With HSE, we obtain for YOF (yttrium oxide fluoride) [#15] a theoretical energy band gap of 6.71 eV. In experiments on YOF (R-3m), the band gap is 7.2 eV (powder).

With r²SCAN, we obtain for HfNi3 [Pm-3m] a theoretical energy band gap of 0.00 eV.

Calculations on Cs3Bi2V3O12 [#9] with r²SCAN yield a theoretical energy band gap of 3.43 eV.

With r2SCAN+rVV10, we obtain for K2BaHgSb2 [Pmc21] a theoretical energy band gap of 0.13 eV.